DFT results

- monoclinic IrNTe (P2_1/c): vdW-DF2 computed minimum direct energy gap 1.162 eV
- tetragonal HfZrTi2Fe2Ru2 (P-4m2): PBEsol minimum optical phonon frequency ω_min at the Γ point (imaginary modes negative) 105.4 cm-1
- Al3Se4 (R-3m): r²SCAN (remark: doubtful: it includes the strain energy of another functional's geometry) formation energy from the elements -0.82 eV/atom
- CoCu4Al2 (R-3m): AM05 N(E) within ~0.2 eV of E_F 0.487 states/eV per atom, DOS spin polarization near E_F -12.07 %, largest atomic spin magnetic moment 0.612 μB
- tetragonal Hf4MoCN4 (I4mm): MACE-MPA-0 (machine-learned potential) (remark: without LO-TO splitting) highest phonon wavenumber at q = 0 (without LO–TO splitting) 522 cm-1
- Ti3Cu4 (I4/mmm), -0.75% uniaxial strain along [110]: EAM (force field) (remark: doubtful: it relaxed to a cell whose proportions differ from the given one's by over 8%) mean atomic volume 14.4 Å³ per atom; vs observed: unstrained Ti3Cu4 (I4/mmm): volume 13.86 Å³/atom (diffraction)
- tetragonal FeIr3 (I4/mmm): TM N(E) within ~0.2 eV of E_F 0.892 states/eV per atom, average Fermi velocity 3.920 10⁵ m/s, DOS spin polarization near E_F 9.63 %, largest atomic spin magnetic moment 2.774 μB
- trigonal MgPb3Sn2Se6 (P3m1), ε_[11-20] = +1%, uniaxial: r²SCAN computed electronic band gap 0.21 eV